With DFT (r2SCAN), we obtain for ZrTiO4 in C2 (remark: without LO-TO splitting) a top optical phonon of 663 cm-1. As measured, ZrTiO4 (alloy, Pbcn) has a highest zone-centre phonon of 799 cm⁻¹ (Raman spectroscopy).
With hybrid DFT (HSE06), we obtain for orthorhombic Ti$_2$TaAl$_5$ in Pmmm (remark: without LO-TO splitting) a top optical phonon of 358 cm-1.
Calculations on tetragonal ordered Sn$_{0.3}$Si$_{0.7}$ in I-4m2 with DFT (r2SCAN) (remark: without LO-TO splitting) yield a top optical phonon of 465 cm-1.
With DFT (PBEsol), we obtain for tetragonal SiO$_2$ in I4/m (remark: without LO-TO splitting) a top optical phonon of 957 cm-1. Measurements on SiO2 (rutile (stishovite), P42/mnm) find a highest zone-centre phonon of 967 cm⁻¹ (Raman scattering).